Computed values

Calculations on ordered ScIn0.75Ga0.25 [P4/mmm] with r2SCAN yield an average volume per atom of 21.4 A^3/atom.
Experiment gives CdTe (F-43m) a volume of 34.01 Å³/atom (diffraction). With r²SCAN+rVV10, we obtain for rock-salt cadmium telluride [Fm-3m] an average volume per atom of 27.7 A^3/atom.